Simulation summary

Calculations on TiNbC<sub>2</sub> (R-3m, No. 166) with r2SCAN+rVV10 yield a N(E) within ~0.4 eV of E<sub>F</sub> of 0.302 states/eV per atom.
With DFT-PBEsol, we obtain for In<sub>5</sub>AlP<sub>6</sub> (Pmm2, No. 25) (remark: doubtful) an average high-frequency dielectric constant of 10.96 and a long-wavelength refractive index n<sub>∞</sub> averaged over polarisation directions of 3.310.
Calculations on ordered Hg<sub>0.25</sub>Zn<sub>0.75</sub>S<sub>0.5</sub>Te<sub>0.5</sub> (P1, No. 1) with TPSS yield a calculated band gap of 0.0 eV.
With PET-MAD-S 1.6 (machine-learned potential), we obtain for the Ag<sub>2</sub>CuSn(010) surface (P2<sub>1</sub>/m, No. 11) (film thickness 9.1 Å) a surface formation energy of 0.8 J/m2.
With DFT-PBE, we obtain for Au<sub>Pd</sub> in PdPb<sub>2</sub> (I4/mcm, No. 140) (sublattice concentration 1/8) a N(E) within ~0.4 eV of E<sub>F</sub> of 0.472 states/eV per atom.
With PET-OMAD-S (machine-learned potential), we obtain for the NaHg<sub>2</sub>(10-10) surface (P6/mmm, No. 191) (film thickness 13.5 Å) a surface formation energy of 0.6 J/m2.
Calculations on a thin (100)-oriented layer of InBi (ca. 10 Å thick, outermost bismuth exchanged for antimony) with DFT-PBE yield an electron work function of 4.0 eV.
With DFT-PBEsol, we obtain for the (10-10) surface of L11 PtAg (R-3m) (5.7 Å film) a N(E) within ~0.2 eV of E<sub>F</sub> of 0.701 states/eV per atom.
Calculations on PbSe (I4/mmm) with LDA (VWN) yield a calculated band gap of 0.3 eV. Experimentally, PbSe (Fm-3m) has a band gap of 0.26 eV (295 K, optical absorption edge).
Calculations on P substituting for Pb in Ge2PbC3 (P3m1) (1 in 4) with DFT-PBEsol (remark: doubtful) yield a c-axis lattice parameter of 10.93 Å.
With hybrid DFT (HSE06), we obtain for the zinc-blende InSb(110) surface (F-43m, No. 216) (film thickness 11.5 Å) a CBM depth below vacuum of 3.7 eV. In experiments on it, the electron affinity is 4.59 eV (single crystal, (110) face, photoelectric threshold minus gap).
Calculations on the TlAlPAs(11-20) surface (P3m1, No. 156) (film thickness 6.2 Å) with DFT (r2SCAN) yield an average nearest-neighbor distance of 2.440 Å, a film thickness (nucleus to nucleus) of 4.903 Å and a shortest interatomic distance d<sub>min</sub> of 2.327 Å.
Calculations on ordered In<sub>0.4</sub>Ga<sub>0.6</sub>As<sub>0.2</sub>Sb<sub>0.8</sub> (Cm, No. 8) with PET-OMat-S (machine-learned potential) yield an isotropic shear modulus μ (Hill approximation) of 24.51 GPa, a polycrystalline Young's modulus (Hill) of 61.79 GPa, a Hill-averaged Poisson ratio of 0.261 and a calculated Vickers hardness (empirical relation) of 3.700 GPa.
Calculations on Li<sub>2</sub>AgCd (F-43m, No. 216) with PBE+D3 (remark: doubtful: it includes the strain energy of another functional's geometry) yield a ΔE<sub>f</sub> of -0.3 eV per atom.
Calculations on the chalcostibite CuSbS<sub>2</sub>(100) surface (Pnma, No. 62) (film thickness 9.0 Å) with hybrid DFT (HSE06) yield a calculated direct gap E<sub>g</sub>,dir of 1.322 eV. Experimentally, bulk CuSbS2 (Pnma) has a smallest direct gap of 1.45 eV (powder, diffuse reflectance).
Calculations on a two-dimensional crystal of GaTe (R3m, No. 160) (1-layer-thick film) with PBE+D3(BJ) yield an average nearest-neighbor distance of 2.565 Å, a height difference Δz between the highest and lowest atoms of 5.019 Å and a cell parameter a of 4.075 Å.